DFT results

r2SCAN+rVV10 run on La2GeSe (space group P4/mmm) finished: shear modulus = 38 GPa, Young's modulus = 95 GPa
r2SCAN meta-GGA run on SrInAs (space group P4/nmm) finished: magnetic moment = 0.00 μB per atom
r2SCAN+rVV10 run on Sn5Se6 (space group C2/m) finished: formation energy = -0.42 eV per atom
r2SCAN meta-GGA run on La2Ni3IrSi4 (space group P4mm) finished: volume = 16.6 Å³ per atom
the study of doping limits (r2SCAN, against HSE06's band edges) run on ordered K0.5Na0.5BiTi2O6 (space group R3) finished: p-type doping limit above the valence-band top = 2.33 eV
r2SCAN+rVV10 run on tetragonal BaTiO3 (space group P4mm) (remark: or more) finished: hole mass in the heaviest direction = 50 mₑ
r2SCAN meta-GGA run on Ta2GaC MAX phase (space group P63/mmc) finished: magnetic moment = 0.00 μB per atom
r2SCAN meta-GGA run on Sc3Cu4Si4 (space group Immm), (114) surface finished: surface energy = 1.72 J/m²
r2SCAN meta-GGA run on MgZr6N (space group P-1), (12-1) surface finished: work function = 3.90 eV
HSE06+D3 run on InS (space group P63/mmc) finished: theoretical least direct gap = 1.70 eV, theoretical band gap with spin-orbit coupling = 1.70 eV, density = 4.80 g/cm³, energy above competing phases = 29 meV/atom; vs experiment: InS (Pnnm): density 5.18 g/cm³; InS (orthorhombic, Pnnm): smallest direct gap 2.58 eV (single crystal, 10 K, optical absorption), band gap 2.11 eV (single crystal, 10 K, optical absorption)
r2SCAN meta-GGA run on CuGe64Cl (space group R3m), no spin finished: density = 5.25 g/cm³, cohesive energy = 3.78 eV/atom, states at Fermi level = 0.004 per eV per atom
r2SCAN meta-GGA run on GaAlN2 (space group P3m1) finished: electronic permittivity by r2SCAN = 4.76; vs experiment: Al0.5Ga0.5N (alloy, P63mc): electronic permittivity 4.4 (film, in the basal plane, infrared ellipsometry)
HSE06 hybrid DFT run on CdGa4Sb4S (space group R3m) finished: theoretical least direct gap = 0.76 eV
HSE06 hybrid DFT run on Ca4Bi2O9 (space group P-3c1) finished: theoretical least direct gap = 3.39 eV, theoretical band gap with spin-orbit coupling = 3.34 eV, density = 5.56 g/cm³, energy above competing phases = -34 meV/atom
vdW-DF3-opt2 run on Y2Br3 (space group C2/m) finished: density = 4.78 g/cm³, energy above competing phases = -27 meV/atom
r2SCAN+rVV10 run on CePdAs (space group P63/mmc) finished: theoretical band gap = 0.00 eV
HSE06 hybrid DFT run on FeAsS (space group P21/c) finished: theoretical least direct gap = 1.65 eV, theoretical band gap with spin-orbit coupling = 1.27 eV; vs experiment: band gap 0.78 eV
r2SCAN meta-GGA run on Cu18Sc17InO36 (space group P-3m1), (10-10) surface finished: ionization energy = 4.89 eV
r2SCAN meta-GGA run on SrIn2S4 (space group Imma), (001) surface finished: surface energy = 0.18 J/m²
r2SCAN meta-GGA run on LiSc2O(10-14) surface (space group R-3m) finished: work function = 3.12 eV
r2SCAN meta-GGA run on Hf8C4N3 (space group C2/m) finished: density = 13.05 g/cm³, energy above competing phases = 0 meV/atom, cohesive energy = 7.80 eV/atom, states at Fermi level = 0.21 per eV per atom
r2SCAN meta-GGA run on Zr4RuPd (space group P4/mmm) finished: volume = 19.5 Å³ per atom
r2SCAN meta-GGA run on HfMoAl (space group Amm2) finished: elongation of the equilibrium shape = 1.03, flatness of the equilibrium shape = 1.034, mean surface energy of the equilibrium shape = 2.28 J/m², formation energy of a 5 nm particle = -0.046 eV per atom, sphericity of the equilibrium shape = 0.98
r2SCAN meta-GGA run on AgCdGaTe3(110) surface (space group I-42d) finished: surface energy = 0.27 J/m²
r2SCAN+U run on ordered Hf0.25Ti1.75Si2O7 (space group C2) finished: formation energy = -3.16 eV per atom
r2SCAN meta-GGA run on CrPd8 (space group I4/mmm) finished: largest atomic moment = 3.18 μB, magnetisation = 0.00 T, size of the spin polarisation at Fermi level = 0.00 %, lead of parallel spins over the best other order = -20 meV per magnetic atom
r2SCAN meta-GGA run on Sc3Fe8Al (space group R3m) finished: bulk modulus = 117 GPa
HSE06 hybrid DFT run on SiB3 (space group Imma) finished: volume = 10.1 Å³ per atom
HSE06 hybrid DFT run on NaTaO3 (space group Cmcm) finished: theoretical band gap = 3.94 eV; vs experiment: NaTaO3 (perovskite, Pnma): band gap 4.0 eV (approximate)
r2SCAN meta-GGA run on RuB (space group P-6m2), dilute Au solute finished: heat of solution of Au on Ru's site = 2.66 eV, heat of solution of Au on Ru's site at saturation = 2.66 eV, change of volume by one atom of Au on Ru's site = 4.2 Å³
r2SCAN meta-GGA run on Gd3B2N4(121) surface (space group Immm) finished: work function = 2.15 eV
the study of a defect (r2SCAN, against HSE06's band edges) run on skutterudite CoAs3 (space group Im-3), interstitial C finished: defect's formation energy in mid-gap, under the growth that favours it = 4.13 eV, interstitial's formation energy in mid-gap, from its element = 4.13 eV